crystal & symmetry & case & theory & remark & result & experimental value \\
\hline
Li$_{2}$AuBi & Cmcm, no. 63 & - & DFT (PBEsol) & - & density 8.581 g/cm³; mean distance to the nearest neighbour 2.802 Å; lattice constant a 8.263 Å; lattice constant b 7.153 Å; lattice constant c 5.497 Å; mean distance from the Li site to its 15 nearest neighbours 3.275 Å & - \\
Y3CoAl3Si2 & P-62m & - & rVV10 & - & energy of formation -0.67 eV per atom & - \\
zincblende BeO & - & - & PET-MAD-S 1.6 (machine-learned potential) & - & energy relative to the P42/mnm structure -0.05 meV/atom & - \\
Co$_{3}$Al$_{2}$ & P4/mmm, no. 123 & - & MACE-MPA-0 (machine-learned potential) & - & energy of formation -0.44 eV per atom & - \\
Nb$_{2}$WMo & Fm$\bar{3}$m, no. 225 & - & r2SCAN meta-GGA & - & bulk modulus 235 GPa & - \\
wurtzite GaAs & - & +1.5% equibiaxial strain in (11$\bar{2}$0) & MS2 & - & mean electron mass 0.04 electron masses & unstrained GaAs (phase not stated): electron mass 0.067 m_e (Γ minimum) \\
PbZn$_{4}$SSe$_{4}$ & R3m, no. 160 & - & MACE-MPA-0 (machine-learned potential) & - & energy of formation -0.43 eV per atom & - \\
In5GaP5As & P3m1 & - & HSE06 hybrid DFT & - & calculated band gap 0.95 eV & - \\
Li$_{3}$Ag$_{2}$Cu & Amm2, no. 38 & biaxially strained by -3% in the (001) plane, cell otherwise fixed & HSE06 hybrid DFT & - & calculated band gap 0.00 eV & - \\
TiMoCo$_{3}$Al$_{3}$ & P$\bar{4}$m2, no. 115 & - & PET-OMat-S (machine-learned potential) & - & elastic constant C11 172.1 GPa; elastic constant C12 201.9 GPa; elastic constant C13 124.3 GPa; elastic constant C33 225.9 GPa; elastic constant C44 61.34 GPa & - \\
C$_{5}$H$_{3}$BrN$_{2}$O$_{2}$ & P1, no. 1 & at a pressure of 4 GPa & HSE06+D3 & - & calculated band gap 3.00 eV & - \\
Sr$_{3}$BiO$_{6}$ & R$\bar{3}$, no. 148 & uniaxial [0001] strain of +1% & DFT-LDA & doubtful: the average over energy may be far from the value at the Fermi level itself, and can even change the other way & density of states within about 0.2 eV of the Fermi level 1.112 states/eV per atom & - \\
SrCaIr$_{3}$Rh & R$\bar{3}$m, no. 166 & - & DFT (PBEsol) & - & energy of formation -0.31 eV per atom & - \\
Ag2BiAsSe4 & Imma & at 1 GPa & DFT (PBEsol) & - & density of states within about 0.4 eV of the Fermi level 0.176 states/eV per atom & - \\
Mn$_{12}$Si$_{5}$ & R32, no. 155 & - & LAK & - & net moment 2.30 μB per atom & - \\
Ge3Sc2Se3Te3 & R3m & at 2 GPa & r²SCAN+rVV10 & - & lattice constant a 3.911 Å; lattice constant c 62.10 Å; density 5.617 g/cm³; mean distance to the nearest neighbour 2.700 Å; shortest distance from Sc to its first shell of neighbours 2.641 Å; longest distance from Sc to its first shell of neighbours 2.948 Å & - \\
Mg2In2O5 & P63/mmc & - & HSE06 hybrid DFT & - & calculated smallest direct gap 3.148 eV; hole mass (harmonic mean over directions) 3.134 m_e & - \\
Li$_{5}$NBr$_{2}$ & Immm, no. 71 & +3% equibiaxial strain in (001) & r2SCAN meta-GGA & - & volume 17.9 Å³ per atom & - \\
Ti$_{3}$Pd$_{5}$ & P4/mmm, no. 123 & - & PET-OMAD-S (machine-learned potential) & - & energy of formation -0.63 eV per atom & - \\
Mg$_{2}$GeO$_{4}$ & P$\bar{3}$m1, no. 164 & - & DFT (PBEsol) & doubtful & mean distance from the Ge site to its 4 nearest neighbours 1.776 Å & - \\
PdCo$_{2}$Pt$_{5}$Ni$_{2}$ & P2/m, no. 10 & - & DFT (PBEsol) & - & density of states within about 0.2 eV of the Fermi level 1.181 states/eV per atom; spin polarisation near the Fermi level -46.94 %; largest spin moment on one atom 1.927 μB & - \\
In$_{4}$CdS$_{3}$ & P2/c, no. 13 & - & PET-OMAD-S (machine-learned potential) & - & volume 22.9 Å³ per atom & - \\
RuFeP$_{4}$ & P2/m, no. 10 & +2% equibiaxial strain in (001) & rMS-RPBEl & - & energy relative to the unstrained cell 14.99 meV/atom; mean in-plane stress, positive in tension 8.706 GPa & - \\
As$_{7}$PS$_{12}$ & Pm, no. 6 & - & r²SCAN+D3(BJ) & - & volume 21.6 Å³ per atom & - \\
C12H10AgN12 & P-1 & - & rVV10 & - & volume 11.2 Å³ per atom & - \\
Sn$_{4}$TiS$_{4}$Se$_{6}$ & P3m1, no. 156 & - & PET-OMat-S+D3(BJ) (machine-learned potential) & - & lowest optical phonon at the zone centre (negative if imaginary) 13.18 cm⁻¹ & - \\
Mg$_{5}$Zr$_{3}$ & I4/mmm, no. 139 & - & MS-PBEl & - & density of states within about 0.2 eV of the Fermi level 1.012 states/eV per atom & - \\
AlNF & C2/m, no. 12 & - & rVV10 & doubtful & lattice constant b 5.603 Å; lattice constant c 9.389 Å & - \\
SnS & Imm2, no. 44 & uniaxial [001] strain of +1% & vdW-DF3-opt1 & - & volume 24.3 Å³ per atom & unstrained SnS (Pnma): volume 24.19 Å³/atom (diffraction) \\
Be2SbN3 & Cmc21 & - & PET-OMat-S (machine-learned potential) & - & energy of formation -0.44 eV per atom & - \\
Sc2Te3 & R-3c & - & r2SCAN meta-GGA & doubtful & mean electron mass 0.75 electron masses & - \\
TiSe$_{2}$ & R$\bar{3}$m, no. 166 & +2.4% equibiaxial strain in (0001) & rev-vdW-DF2 & doubtful: the average over energy may be far from the value at the Fermi level itself, and can even change the other way & density of states within about 0.2 eV of the Fermi level 0.296 states/eV per atom & - \\